First-principles data

CePt4Al4 (#129) by the Hubbard-I limit (on PBEsol, with multiplets scaled to measurement) → f ion's valence in the Hubbard-I limit 3, energy to bring an electron from the filled bands into the f shell, in the Hubbard-I limit 3.9 eV
CeNiGeN (P4/nmm) by the Hubbard-I limit (on PBEsol, with multiplets scaled to measurement) → f ion's valence in the Hubbard-I limit 3, energy to bring an electron from the filled bands into the f shell, in the Hubbard-I limit 4.5 eV
Ce3Pt2Sn3 (Cmcm) by the Hubbard-I limit (on PBEsol, with multiplets scaled to measurement) → f ion's valence in the Hubbard-I limit 3, energy to bring an electron from the filled bands into the f shell, in the Hubbard-I limit 3.7 eV
cubic perovskite CsYbF3 by the Hubbard-I limit (on PBEsol, with multiplets scaled to measurement) → f ion's valence in the Hubbard-I limit 2